First-principles data

Formula; Symmetry; System; Method; Result; measured
CrPTe3; #12; -1% biaxial strain in the (001) plane; rev-vdW-DF2; "a 6.794 Å; b 11.61 Å; unit-cell edge length c 7.135 Å; calculated density 5.798 g/cc; mean nearest-neighbour (NN) spacing 2.561 Å; shortest bond length from Cr to its first coordination sphere 2.706 Å"; -
C6H11AuCl2S3; #19; +1% uniaxial strain along [001]; HSE06+D3; "a 8.366 Å; b 9.170 Å; unit-cell edge length c 15.21 Å; calculated density 2.545 g/cc; mean nearest-neighbour (NN) spacing 1.336 Å; shortest bond length from H to its first coordination sphere 1.089 Å"; C6H11AuCl2S3 (P212121): a = 8.439, b = 9.087, c = 14.96 Å (173 K, diffraction, on the paper's own axes)
NiZn4Zr5; #123; -0.8% biaxial strain in the (001) plane; r2SCAN; "a 3.268 Å; unit-cell edge length c 16.71 Å; calculated density 7.224 g/cc; mean nearest-neighbour (NN) spacing 2.842 Å; shortest bond length from Ni to its first coordination sphere 2.785 Å; maximum distance from Ni to its first-shell neighbors 2.785 Å"; -
Rb3KNa2Li2Te4; Fmm2; -; HSE06; "a 10.12 Å; b 10.12 Å; unit-cell edge length c 16.27 Å; calculated density 3.451 g/cc; mean nearest-neighbour (NN) spacing 3.243 Å"; -